{"compound": "tetragonal InAgCs2Br6", "space_group": "I4/mmm", "method": "DFT-PBE", "a-axis length [Å]": 7.947, "length of lattice vector c [Å]": 11.16}
{"compound": "monoclinic ordered Ga0.25Al0.75N", "space_group": "Pm", "system": "scandium replacing aluminum (site 2 of 3), 8.33% Sc doping", "method": "DFT-PBEsol", "a-axis length [Å]": 5.067, "unit cell dimension b [Å]": 3.157, "length of lattice vector c [Å]": 5.454, "mean dopant–neighbour distance over the 4 closest atoms [Å]": 2.053, "volume change per atom [%]": 2.008}
{"compound": "trigonal ordered Sn0.25Si0.75", "space_group": "P-3m1", "method": "DFT-PBEsol", "a-axis length [Å]": 4.016, "length of lattice vector c [Å]": 13.31}
{"compound": "tetragonal ZnBaAsF", "space_group": "P4/nmm", "method": "DFT-r2SCAN", "a-axis length [Å]": 4.235, "length of lattice vector c [Å]": 9.559, "experimental value": "a = 4.238, c = 9.528 Å (tetragonal ZrCuSiAs-type, 300 K, powder XRD)"}
{"compound": "tetragonal SiC", "space_group": "I-4m2", "system": "boron replacing carbon, 25% B doping, +0.5% biaxial strain in the (001) plane", "method": "DFT-PBE", "a-axis length [Å]": 3.112, "length of lattice vector c [Å]": 4.569, "mean dopant–neighbour distance over the 4 closest atoms [Å]": 1.975, "volume change per atom [%]": 4.399}
{"compound": "GeSi2O6", "space_group": "C2", "method": "DFT-PBE", "a-axis length [Å]": 8.804, "unit cell dimension b [Å]": 5.001, "length of lattice vector c [Å]": 5.574}
{"compound": "rhombohedral ordered Sn0.2Si0.8C", "space_group": "R3m", "system": "germanium replacing silicon (site 2 of 4), 1 in every 12 substituted", "method": "DFT-PBE", "a-axis length [Å]": 3.207, "length of lattice vector c [Å]": 39.60, "mean dopant–neighbour distance over the 4 closest atoms [Å]": 2.017, "volume change per atom [%]": 1.003}
{"compound": "rhombohedral Fe2O3", "space_group": "R-3c", "method": "DFT-PBE", "a-axis length [Å]": 4.800, "length of lattice vector c [Å]": 13.37, "volumetric mass density [g/cm^3]": 5.963, "mean nearest-neighbour (NN) spacing [Å]": 1.906, "shortest interatomic contact [Å]": 1.906, "experimental value": "a = 5.035, c = 13.749 Å (α, 298 K), density = 5.26 g/cm³ (α (hematite))"}
{"compound": "In5GaPAs5", "space_group": "P3m1", "method": "DFT-r2SCAN", "a-axis length [Å]": 4.246, "length of lattice vector c [Å]": 20.83}
{"compound": "InGa3O6", "space_group": "R3", "system": "Sc substituting for In, 1 in 4", "method": "DFT-PBEsol", "a-axis length [Å]": 5.123, "length of lattice vector c [Å]": 13.69, "mean dopant–neighbour distance over the 6 closest atoms [Å]": 2.121, "volume change per atom [%]": -0.542}
{"compound": "monoclinic ZnN4H8Br2", "space_group": "C2/m", "method": "DFT-r2SCAN", "a-axis length [Å]": 9.303, "unit cell dimension b [Å]": 8.252, "length of lattice vector c [Å]": 4.182}
{"compound": "tetragonal ordered Mg0.5Hg0.5S", "space_group": "P4/mmm", "method": "DFT-PBE", "a-axis length [Å]": 3.836, "length of lattice vector c [Å]": 5.441, "volumetric mass density [g/cm^3]": 5.993, "mean nearest-neighbour (NN) spacing [Å]": 2.713, "shortest interatomic contact [Å]": 2.713}